orthorhombic La2TiO5
functional: r2SCAN
cell volume per atom: 15.5 A^3/atom
experimental value: volume = 15.32 Å³/atom (diffraction)

hexagonal BaTiO3
functional: r2SCAN
cell volume per atom: 13.2 A^3/atom
experimental value: volume = 13.21 Å³/atom (296 K, diffraction)

Pd2RuNiGe2 (space group P-6m2)
functional: PET-OMat-S (machine-learned potential)
cell volume per atom: 14.2 A^3/atom

Pb3SSe2 (space group C2/m), (001) in-plane biaxial strain of +3.6%
functional: LDA
cell volume per atom: 27.0 A^3/atom

ordered Cd0.75Hg0.25Te (space group Cm)
functional: MACE-MPA-0 (machine-learned potential)
cell volume per atom: 36.9 A^3/atom

ordered Ta0.5Nb0.5N (space group P-6), under uniaxial strain of +1% in the [0001] direction
functional: PET-OMAD-S (machine-learned potential)
cell volume per atom: 11.4 A^3/atom

H4CaMgO4 (space group C2/m)
functional: PBE+D3(BJ)
cell volume per atom: 9.3 A^3/atom

Cd3Al (space group P-6m2)
functional: PBE
cell volume per atom: 21.2 A^3/atom

ordered Mg0.5Zn0.5O (space group Pmn21)
functional: rigid-ion Morse (force field)
cell volume per atom: 11.9 A^3/atom

ordered Hf0.5Zr0.5S2 (space group P-3m1), (0001) in-plane biaxial strain of +4.5%
functional: r²SCAN+rVV10
cell volume per atom: 24.0 A^3/atom

ZrTa7C8 (space group P2/m), under 2.5 GPa pressure
functional: PBEsol
cell volume per atom: 11.1 A^3/atom

2H-AuAlO2
functional: PBE
cell volume per atom: 11.5 A^3/atom